1. Sr2AuAs [Fm-3m]: HSE06 computed E_gap 0.79 eV
2. Pb3Sn3Se2Te4 [C2/m], biaxial ε∥ = +1.5%, (010) plane: SevenNet-0 (machine-learned potential) lowest ω_opt(Γ) (< 0 if imaginary) -35.64 1/cm
3. InGaAl2Sb4 [P-4m2]: PBEsol heat of formation -0.10 eV atom⁻¹
4. B3PAsSb [P3m1], at 4 gigapascals: HSE06 computed E_gap 1.04 eV
5. In2Ga2NSb3 [P3m1], [11-20]–[0001] shear strain: +1.2%: HSE06 density of states N(E) averaged over approximately EF ± 0.2 eV 0.112 states/eV per atom, E(ε) − E(0) 0.297 meV per atom, stress in shear 0.297 GPa
6. K3AgBr3I [Cm]: optB88-vdW heat of formation -1.80 eV atom⁻¹
7. famatinite (Cu3SbS4): HSE06 (remark: doubtful: it includes the strain energy of another functional's geometry) heat of formation -0.32 eV atom⁻¹; vs lab value: formation enthalpy -248 kJ/mol, or -0.321 eV/atom (powder, 298 K, EMF)
8. CaPt2GaSi [I4mm]: AM05 V/N 17.5 Å^3/atom
9. CoAuIn3 [P3m1], at 9 gigapascals: r2SCAN density of states N(E) averaged over approximately EF ± 0.2 eV 0.290 states/eV per atom, intraband plasma frequency ωp (isotropic average) 4.458 eV, basal-plane Drude plasma energy ħω_p 4.908 eV, free-carrier plasma energy in the c direction 3.384 eV, orientation-averaged ρλ product 18.52 10⁻¹⁶ Ω m², basal-plane resistivity scaling figure of merit (ρ0λ) 15.44 10⁻¹⁶ Ω m²
10. MgCd2S3 [P3m1], -1% biaxial strain in the (0001) plane: r2SCAN lattice parameter a 4.078 Å, unit-cell parameter c 20.20 Å, ρ_calc 3.943 g/cm^3, average nearest-neighbor distance 2.494 Å, d_min(S–first shell) 2.448 Å, maximum distance from S to its first-shell neighbors 2.545 Å
11. InGaBAlP4 [Pm]: LDA V/N 18.7 Å^3/atom
12. dreyerite (BiVO4), biaxial ε∥ = +0.75%, (001) plane: r2SCAN V/N 14.5 Å^3/atom; vs lab value: unstrained BiVO4 (I41/amd): volume 14.63 Å³/atom (diffraction)
13. L10 PdCu: PBEsol (remark: doubtful) density of states N(E) averaged over approximately EF ± 0.4 eV 1.111 states/eV per atom
14. LaMnPb [P4/nmm]: SevenNet-0 (machine-learned potential) (remark: not the ground state) heat of formation -0.20 eV atom⁻¹
15. Tl2H2I3Br [Fmm2], biaxial ε∥ = -0.5%, (001) plane: HSE06 computed minimum vertical band gap 2.872 eV
16. La2CdCuSi2 [P-6m2]: LDA density of states N(E) averaged over approximately EF ± 0.2 eV 0.833 states/eV per atom
17. Ga2AlBAs4 [I-42m]: r2SCAN heat of formation -0.33 eV atom⁻¹
18. PbCu2O3 [Cmmm]: MACE-MPA-0 (machine-learned potential) (remark: without LO-TO splitting) highest optical phonon frequency at Γ 501 1/cm
19. Y2PdNiAl4 [Amm2], at the lattice parameters of Y2PdAuAl4: r2SCAN density of states N(E) averaged over approximately EF ± 0.2 eV 0.469 states/eV per atom
20. TaNbWMo [I4/mmm], biaxial ε∥ = -1.5%, (001) plane: r2SCAN lowest ω_opt(Γ) (< 0 if imaginary) 123.5 1/cm
21. Ca2LaNbO6 [C2/m]: SevenNet-l3i5+D3(BJ) (machine-learned potential) Debye temperature ΘD from the average sound velocity 442.4 K
22. TaMoS3Te [P3m1], biaxial ε∥ = -1%, (0001) plane: rVV10 V/N 20.8 Å^3/atom
23. RbNaCdO2 [C2/m]: r2SCAN+D3(BJ) orientationally averaged electronic relative permittivity εr,∞ 3.552, mean long-wavelength refractive index 1.885
24. pyrite-type SiN2: r2SCAN lattice parameter a 4.440 Å, ρ_calc 4.257 g/cm^3, average nearest-neighbor distance 1.612 Å, mean nearest-neighbor distance dNN(N) 1.472 Å; vs lab value: a = 4.437 Å
25. ZrPtSn [F-43m], uniaxial strain ε = -3% along [001]: PBEsol on HSE06 bands+SOC electron mobility averaged over all directions at room temperature 94.82 cm² V⁻¹ s⁻¹, electron mobility along the stress direction at room temperature 70.62 cm² V⁻¹ s⁻¹, mean transverse electron mobility (⊥ to the loading axis, 300 K) 106.9 cm² V⁻¹ s⁻¹, Tr(μh)/3 at room temperature 239.6 cm² V⁻¹ s⁻¹, hole mobility parallel to the applied stress at room temperature 281.5 cm² V⁻¹ s⁻¹, mean hole mobility transverse to the applied stress at room temperature 218.6 cm² V⁻¹ s⁻¹
26. AgPdSn [Pmc21], on the lattice of AgInSn: r2SCAN+D3(BJ) (remark: doubtful: a control may not isolate what it is meant to, or may not be quite as described) density of states N(E) averaged over approximately EF ± 0.4 eV 0.440 states/eV per atom
27. B4 MgSe, biaxial ε∥ = +1.5%, (11-20) plane: BEEF-vdW E(ε) − E(0) 2.688 meV per atom, average of the two in-plane principal stresses (tension taken as positive) 1.075 GPa
28. AlW2C2 [Immm]: HSE06 (remark: without LO-TO splitting) highest optical phonon frequency at Γ 732 1/cm
29. NaLiHgF6 [P312]: AM05 (remark: doubtful: it includes the strain energy of another functional's geometry) heat of formation -1.72 eV atom⁻¹
30. InGa2AlP4 [Pmm2]: PBEsol V/N 21.4 Å^3/atom
31. V2Ru3Zn [P4/mmm], uniaxial strain ε = -2.4% along [001]: r2SCAN density of states N(E) averaged over approximately EF ± 0.2 eV 0.629 states/eV per atom, E(ε) − E(0) 6.616 meV per atom, σ (uniaxial, tension positive) -6.720 GPa
32. Ga4N3As [P3m1], +3% biaxial strain in the (10-10) plane, other dimensions held: MS-PBEl computed E_gap 0.00 eV